Computed values

zinc-blende AlP [F-43m], neutral P vacancy, 54-atom cell | DFT (PBE) | maximum site-projected spin moment: 0.038 Bohr magnetons
β-H2NiO2 | LDA+U | maximum site-projected spin moment: 1.709 Bohr magnetons [observed: ordered moment = 2 μB (beta, brucite type, powder, for Ni, neutron diffraction)]